First-principles data

## monoclinic AgCNS, P = 4 GPa
HLE17 results
theoretical band-gap energy: 3.07 eV
experimental value: AgCNS (C2/c): band gap = 3.4 eV (powder, nanostructure, diffuse reflectance)

## dehydroxylated pyrophyllite (Al2Si4O11) (P-1), +0.75% uniaxial strain along [010]
SevenNet-l3i5+D3(BJ) (machine-learned potential) results
lowest zone-centre optic mode frequency (negative when imaginary): 71.80 cm⁻¹

## CrRu2Ga (Fm-3m)
LDA results
cell volume per atom: 12.7 Å³/atom

## MoNiGa (P-62m)
r2SCAN results
ΔEf: -0.03 eV per atom

## MgYNO (P4/mmm)
TM results
remark: doubtful
directional harmonic mean hole mass ⟨1/mh*⟩⁻¹: 0.334 m0

## NiAu4In (P4/mmm)
r²SCAN+rVV10 results
cell volume per atom: 16.7 Å³/atom

## PtAu3 (P4/mmm)
HISS results
density of states within about 0.2 eV of the Fermi energy: 0.291 states/eV per atom
average vF: 11.23 10⁵ m/s

## Hf2TiS5Se (Cm), uniaxial [100] strain of +1.5%
PET-OMAD-S+D3(BJ) (machine-learned potential) results
remark: without LO-TO splitting
top zone-centre optical mode: 340 cm⁻¹

## HfNb (Fd-3m)
PBEsol results
density: 11.72 g cm⁻³
nearest-neighbor distance averaged over all atoms: 2.923 Å
lattice parameter a: 6.751 Å
average Hf-site bond length (8 nearest neighbors): 2.923 Å

## Ta3AuZn2 (P4/mmm)
r²SCAN-L results
cell volume per atom: 16.4 Å³/atom

## Al2SiO5 (Pnnm)
SevenNet-0 (machine-learned potential) results
ΔEf: -2.97 eV per atom
experimental value: formation enthalpy = -2590.3 kJ/mol (andalusite, 298 K)

## SnPb3S3Se (R3m)
TASK results
theoretical minimum direct band gap: 1.067 eV